Simulation summary

Calculations on GaScO3 (R-3) (on the lattice of GaAlO3) with HSEsol yield a calculated band gap of 6.78 eV.
With SCAN, we obtain for karrooite (MgO5Ti2) (Cmcm, No. 63) ((100) biaxial strain, ε = -2%) a calculated band gap of 3.20 eV. In the lab, unstrained MgO5Ti2 (Cmcm) shows a band gap of 3.6 eV (298 K).
Calculations on 1T-PtS2 (P-3m1, No. 164) with HSE06 hybrid DFT yield a calculated band gap of 1.20 eV. As measured, it has a band gap of 0.95 eV.
With DFT (PBE), we obtain for GaInSTe (Pm, No. 6) ((001) biaxial strain, ε = +0.8%) a calculated band gap of 0.93 eV.
Calculations on Fe3Te3Tl (P6_3/m, No. 176) (under uniaxial strain of -1% in the [0001] direction) with HSE06 hybrid DFT yield a calculated band gap of 0.00 eV.
With HSE06 hybrid DFT, we obtain for AsB4N3 (P-6m2, No. 187) (lattice parameters set to B4N3P values) a calculated band gap of 0.68 eV.
With DFT (PBE), we obtain for FNbSe2 (Amm2, No. 38) a calculated band gap of 0.00 eV.
With HSE06@PBE, we obtain for CdS (P6_3mc, No. 186) (lattice parameters set to CdSe values) a calculated band gap of 1.78 eV. When unstrained CdS (hexagonal, P63mc) is measured, the band gap is 2.42 eV.
With r2SCAN meta-GGA, we obtain for AuCuSn2 (P3m1, No. 156) (under uniaxial strain of +1% in the [0001] direction) a calculated band gap of 0.00 eV.
Calculations on PbSSnTe (R3m, No. 160) with WC (remark: doubtful: the gap is so narrow that the bands may be crossed or inverted) yield a calculated band gap of 0.12 eV.
Calculations on As2CaCd2 (P-3m1, No. 164) with PBEsol+D3(BJ) yield a calculated band gap of 0.41 eV.
Calculations on Ag2GeO3 (Pmmn) with PBE+rVV10L yield a calculated band gap of 0.00 eV. Experimentally, Ag2GeO3 (phase not stated) has a band gap of 1.8 eV.
With DFT (PBEsol), we obtain for normal spinel Ga2MnO4 a calculated band gap of 0.91 eV.
With DFT-LDA, we obtain for Ag2GaInTe4 (Aem2, No. 39) a calculated band gap of 0.00 eV. In experiments on AgGa0.5In0.5Te2 (alloy, I-42d), the band gap is 1.16 eV (film, 295 K, optical absorption edge).
With DFT-LDA, we obtain for GeS4Sn (P-3m1, No. 164) (+3.38% shear, axes [11-20] and [0001]) a calculated band gap of 0.40 eV.
Calculations on PbSnO2 (R3m) (+1.5% biaxial strain in the (0001) plane) with HSE06@PBE yield a calculated band gap of 1.70 eV.
Calculations on CaCuO2 (P4/mmm, No. 123) with RPBE yield a calculated band gap of 0.00 eV. As measured, it has a band gap of 1.5 eV.
With HSE06 hybrid DFT, we obtain for ClO4Tl (F-43m, No. 216) ((001) biaxial strain, ε = +1.5%) a calculated band gap of 6.25 eV.
Calculations on ZrSe2 (P42/nmc) (at 2 GPa) with HSE06@PBE yield a calculated band gap of 1.34 eV. Measurements on ZrSe2 (P-3m1) at ambient pressure find a band gap of 1.18 eV.
With PBE0, we obtain for CuAlCr4S8 (F-43m) (+1% biaxial strain in the (111) plane) a calculated band gap of 2.25 eV.
Calculations on cubic CaO3Ti with HSE06 hybrid DFT yield a calculated band gap of 3.34 eV. Measurements on CaO3Ti (Pnma) find a band gap of 3.62 eV.
Calculations on CsRbCd2F6 (Fm-3m) (-1% uniaxial strain along [111]) with HSE06@PBE yield a calculated band gap of 5.10 eV.
With DFT (PBE), we obtain for AlAsO4 (P3_121, No. 152) (+4.5% biaxial strain in (0001), no Poisson relaxation) a calculated band gap of 3.78 eV.
Calculations on MnFe2Si (Fm-3m) (+1% uniaxial strain along [111]) with DFT (PBEsol) yield a calculated band gap of 0.00 eV.
With PBE+D3, we obtain for CaCd2P2 (P-3m1) (at 3 GPa) a calculated band gap of 1.15 eV. As measured, CaCd2P2 (P-3m1) at ambient pressure has a band gap of 1.58 eV (powder, photoluminescence).
With HSE06@PBE, we obtain for Li2O6WZr (R3, No. 146) ((0001) biaxial strain, ε = -1.5%) a calculated band gap of 4.97 eV.
With DFT (PBEsol), we obtain for LuFe4Al8 (I4/mmm) (at 4 GPa) a calculated band gap of 0.00 eV.
Calculations on AgCuS (Cmcm, No. 63) with WC (remark: doubtful: the gap is so narrow that the bands may be crossed or inverted) yield a calculated band gap of 0.10 eV. Experimentally, AgCuS (room-temperature orthorhombic (beta), Cmc21) has a band gap of 0.9 eV (optical diffuse reflectance).
Calculations on V5B2Si (I4/mcm) (-1% biaxial strain in the (001) plane) with r2SCAN meta-GGA yield a calculated band gap of 0.00 eV.
Calculations on a two-dimensional structure of As2S3 with PBEsol+D3(BJ) yield a calculated band gap of 2.12 eV.
With GW (G0W0@PBE), we obtain for lonsdaleite (C) (P63/mmc) a calculated band gap of 4.53 eV. Experimentally, C (diamond) has a band gap of 5.47 eV (near room temperature).
Calculations on MgN2Si (P3m1, No. 156) with HSEsol yield a calculated band gap of 2.85 eV. As measured, MgN2Si (wurtzite-type superstructure, orthorhombic, Pna21) has a band gap of 5.6 eV (powder, X-ray absorption and emission spectroscopy).